{"formula": "NSc₃Zn₃", "sg": "Fd-3m", "xc": "r²SCAN+rVV10", "net magnetization [μB per atom]": 0.00}
{"formula": "AlGaSb₂", "sg": "P-4m2", "xc": "r²SCAN", "crystal density [g/cm3]": 4.84, "energy relative to competing phases [meV atom⁻¹]": 3, "E_coh per atom [eV per atom]": 3.13}
{"formula": "spinel Cu₂GeO₄", "xc": "HSE06", "largest atomic magnetic moment [μ_B]": 0.75, "μ0M [T]": 0.00, "energy gain of the FM state over the most stable alternative spin configuration [meV per magnetic atom]": -8, "measured": "ordered moment 0.89 μB (for Cu, roughly, at 2 K, by neutron diffraction, on a powder)"}
{"formula": "SrInAlTe4", "sg": "P4/nbm", "case": "(100) surface", "xc": "r²SCAN", "ionization potential [eV]": 5.81}